Computed values

RPBE run on In3AlBi4 (P3m1) (remark: doubtful) finished: elastic stiffness c44 = 12.25 GPa, isotropic Poisson ratio (VRH) = 0.287, v_L (polycrystal) = 2.793 km s⁻¹, shear sound speed (polycrystalline) = 1.526 km s⁻¹, Θ_D (elastic) = 148.0 K
PBEsol run on W₂MoO₉ (P3̄m1), uniaxial [0001] strain of -0.8% finished: ⟨ε_⊥⟩ = 0.297 %
GW (G₀W₀@PBEsol) run on KBiHf₂O₆ (Amm2) finished: calculated electronic band gap = 4.94 eV
PBE run on K₂AuPCl₆ (Fm3̄m) finished: average volume per atom = 27.1 Å3/atom
MACE-MPA-0 (machine-learned potential) run on Sn3ZnO4 (P4mm) (remark: doubtful: it includes the strain energy of another functional's geometry) finished: enthalpy of formation = -1.33 eV/atom
rev-vdW-DF2 run on hcp palladium (remark: without LO-TO splitting) finished: highest phonon wavenumber at q = 0 (without LO–TO splitting) = 220 cm-1
PBE run on InGaPSb (Pmm2) finished: enthalpy of formation = -0.16 eV/atom
PET-OMat-S (machine-learned potential) run on ZrSiC₂ (P6₃mc) finished: average volume per atom = 13.6 Å3/atom
PBE run on LaLuNb₂O₈ (C2) finished: average volume per atom = 13.1 Å3/atom
r2SCAN run on lutetium tantalate (P4̄m2) (remark: doubtful: it includes the strain energy of another functional's geometry) finished: enthalpy of formation = -3.45 eV/atom
LDA run on TiMo (C2/m), uniaxial [001] strain of +2.25% finished: average volume per atom = 15.3 Å3/atom
PBE run on In3AlO6 (R3), +0.8% biaxial strain in the (0001) plane finished: average volume per atom = 12.1 Å3/atom
PBE run on LiCr₂InF₈ (I422), under biaxial strain of +2.4% in the (001) plane, other dimensions fixed finished: average distance from each atom to its closest neighbor = 2.048 Å, minimum first-shell coordination distance d_min of In = 2.258 Å, longest center-to-vertex distance in the In coordination polyhedron = 2.258 Å
WC run on GaBP₂ (I2₁2₁2₁) finished: calculated electronic band gap = 0.86 eV
PBE run on W₃Ni₂ (Immm), at the lattice parameters of Fe₃Ni₂ finished: density of electronic states g(E) within roughly 0.2 eV on either side of the Fermi level = 0.727 states/eV per atom
LDA run on WReS₃Te (P3m1) finished: density of electronic states g(E) within roughly 0.2 eV on either side of the Fermi level = 0.490 states/eV per atom, maximum local spin moment = 0.000 μB
MACE-MPA-0 (machine-learned potential) run on ordered Hf₀.₅Zr₀.₅Si (Pmc2₁) finished: average volume per atom = 17.3 Å3/atom
PBE run on HfZrRe2Si2 (P-62m) finished: average volume per atom = 16.0 Å3/atom
PBE+U run on Li4Nb3V5O16 (Cm) finished: average volume per atom = 11.1 Å3/atom
PBEsol run on Sc₂AlBN₄ (Cm) finished: enthalpy of formation = -1.24 eV/atom
PBEsol run on Fe3Co2Mn (P-3m1), on the lattice of Fe3Co2Pt finished: magnetic moment = 2.24 μ_B/atom
PBE run on Ge₂N₂O (Cmc2₁) finished: calculated electronic band gap = 2.58 eV
SevenNet-0 (machine-learned potential) run on zinc metasilicate (R32), uniaxial [0001] strain of +3.6% finished: E(ε) − E(0) = 11.91 meV/atom, tension-positive uniaxial stress = 11.72 GPa
PBE run on w-BN (P63mc) finished: orientationally averaged electronic relative permittivity ε_r,∞ = 4.601, direction-averaged n(0) = 2.145, birefringence (n_e − n_o) = 0.037 [expt.: BN (hexagonal layered (hBN), P63/mmc): size of the birefringence 0.9 (single crystal, at 250 nm, optically negative, imaging spectroscopic ellipsometry); BN (phase not stated): electronic permittivity 4.5 (optical dielectric constant), refractive index 2.117 (at 589 nm, cation coordination 4, mean if anisotropic)]
r2SCAN+rVV10 run on CoTi (R-3m) (remark: doubtful: it includes the strain energy of another functional's geometry) finished: relative energy E_rel vs. the CsCl-type polymorph = 463.5 meV/atom
PET-OMAD-S (machine-learned potential) run on Li2AgAl (F-43m) finished: Hill shear modulus = 26.63 GPa, Young's modulus (Voigt–Reuss–Hill average) = 68.35 GPa, elastic stiffness c11 = 67.36 GPa, elastic stiffness c12 = 45.10 GPa, elastic stiffness c44 = 47.12 GPa, isotropic Poisson ratio (VRH) = 0.283
HSE06 run on Ba₂SbNbS₆ (P3̄m1) (remark: doubtful: the step to a band edge, which was taken from another method's bands, may not hold here) finished: calculated smallest valence-to-conduction band gap at the same k-point = 0.730 eV
PBE run on tellurium (Pm3̄m), biaxially strained by +1% in the (001) plane finished: average volume per atom = 33.2 Å3/atom [expt.: unstrained Te (P3121): volume 33.94 Å³/atom (diffraction)]
AM05 run on NaPb₃ (Pm3̄m) finished: bulk modulus B = 33 GPa
MS2 run on Bi₃SbTe₆, nanosheet, strained +3.2% along both in-plane axes finished: calculated smallest valence-to-conduction band gap at the same k-point = 1.115 eV
PBE run on Pb₂Zr₂Se₃Te₃ (Amm2) (remark: doubtful: the k-mesh, or the interpolation on it, may be too coarse) finished: density of electronic states g(E) within roughly 0.2 eV on either side of the Fermi level = 0.209 states/eV per atom
PBE run on TiRuO3 (R3c) (remark: doubtful: it includes the strain energy of another functional's geometry) finished: enthalpy of formation = -1.99 eV/atom